Computed values

At the PBE level, trigonal titanium tin oxide TiSnO [P3m1, trigonal] (remark: without LO-TO splitting) shows a highest Γ-point phonon frequency of 481 cm-1.
At the rigid-ion Morse (force field) level, cubic strontium titanium trioxide (-2% uniaxial strain along [110]) (remark: without LO-TO splitting) shows a highest Γ-point phonon frequency of 721 cm-1. When unstrained SrTiO3 (cubic perovskite, Pm-3m) is measured, the highest zone-centre phonon is 546 cm⁻¹ (earlier experimental reports).
According to PBE, monoclinic intermetallic W4Mo [C2/m, monoclinic] has a DOS within ~0.2 eV of EF of 0.494 states/eV per atom.
According to PBE, Au (gold) has an atomic volume of 18.0 Å³ per atom. As measured, Au (Fm-3m) has a volume of 16.96 Å³/atom (diffraction).
According to SevenNet-l3i5+D3(BJ) (machine-learned potential), orthorhombic BiOF (bismuthyl fluoride) [Fddd, orthorhombic] has a formation energy from the elements of -1.90 eV/atom.
According to HSE06@PBE, trigonal W2SSe3 [P3m1, trigonal] has a computed lowest direct bandgap of 1.849 eV.
At the LDA level, a 2D sheet of GeBiSbTe4 (+2.4% biaxial strain in its plane) (remark: doubtful) shows an electron affinity of 5.55 eV.
At the PBE+D3(BJ) level, trigonal Ga2SeS [P3m1, trigonal] (+2% uniaxial strain along [1-100]) shows a lattice parameter a of 3.746 Å, a length of lattice vector c of 15.54 Å, a ρ_calc of 4.460 g cm⁻³, an avg. NN distance rNN of 2.421 Å, a minimum distance from S to its nearest neighbors of 2.385 Å and a distance from S to its farthest first-shell neighbor of 2.402 Å.